Within DFT (PBEsol), Gd2O7Si2 (No. 12) ((100)-plane biaxial strain: +1.5%) is found to have a volume of 13.6 Å³ per atom. Measurements on unstrained Gd2O7Si2 (P-1) find a volume of 12.29 Å³/atom (diffraction).

Within DFT (PBEsol), RhV (No. 65) is found to have a volume of 13.2 Å³ per atom. Experiment gives RhV (P4/mmm) a volume of 13.58 Å³/atom (diffraction).